| Crystal | Symmetry | experiment | Functional | Theoretical least direct gap with spin-orbit coupling [eV] |
|---|---|---|---|---|
| Sr3Po2Se | No. 164 | - | r2SCAN+rVV10 | 1.67 |
| MgTlSbCl6 | No. 149 | - | r2SCAN+rVV10 | 3.29 |
| PbRbCsS2 | No. 12 | - | r2SCAN+rVV10 | 1.44 |
| Bi2Rh2TiHf | No. 6 | - | r2SCAN | 0.99 |
| Nb2SnMg2O8 | No. 15 | - | r2SCAN | 2.64 |
| Cs2UO2Cl4 | C2/m | - | r2SCAN+rVV10 | 2.31 |
| HgTl2Cl2 | No. 63 | - | r2SCAN+rVV10 | 1.17 |
| LiPbLaSe3 | P21/m | - | r2SCAN+rVV10 | 1.85 |
| LuCaIO6 | No. 163 | - | r2SCAN | 3.38 |
| Pt3Ra2O8 | No. 12 | - | r2SCAN | 1.20 |
| PbRb2SeS | No. 11 | - | r2SCAN+rVV10 | 1.53 |
| Ga2MgTeS6 | No. 15 | - | r2SCAN | 1.77 |
| ScPtAgO4 | No. 74 | - | r2SCAN | 1.34 |
| Cu7RaK3S6 | No. 12 | - | r2SCAN | 0.29 |
| HfBa2S4 | No. 139 | - | r2SCAN+rVV10 | 1.20 |
| HgRbI | No. 129 | - | r2SCAN+rVV10 | 2.62 |
| Y2HgI6 | P-31m | - | r2SCAN+rVV10 | 2.52 |
| Ir2TiHfAs2 | No. 6 | - | r2SCAN | 0.27 |
| Ca3PbBr8 | P63mc | - | r2SCAN+rVV10 | 3.63 |
| WSr2O5 | No. 63 | WSr2O5 (Pna21): band gap 4.0 eV (powder, UV-vis diffuse reflectance) | r2SCAN | 3.36 |
| KCrUO9N | No. 14 | - | r2SCAN | 2.24 |
| MgNa3Rb3I8 | No. 166 | - | r2SCAN+rVV10 | 3.64 |
| NaAuBr4·2H2O | No. 62 | - | r2SCAN+rVV10 | 1.09 |
| Pb2CN2Br2 | No. 12 | - | r2SCAN+rVV10 | 2.38 |
| AgTl3Na2Br6 | No. 12 | - | r2SCAN+rVV10 | 2.51 |
| HgHI | No. 5 | - | r2SCAN+rVV10 | 2.06 |
| PbBa3Cl8 | No. 139 | - | r2SCAN+rVV10 | 4.22 |
| rock-salt PbTe | Fm-3m | smallest direct gap 0.32 eV (rocksalt, 300 K, direct) | r2SCAN+rVV10 | 0.09 |
| MgAcON | No. 29 | - | r2SCAN | 1.37 |
| SnMgF6 | No. 225 | - | r2SCAN | 6.12 |
| NiY6I10 | No. 2 | - | r2SCAN+rVV10 | 0.69 |
| ZrK4Te4 | No. 137 | - | r2SCAN+rVV10 | 2.38 |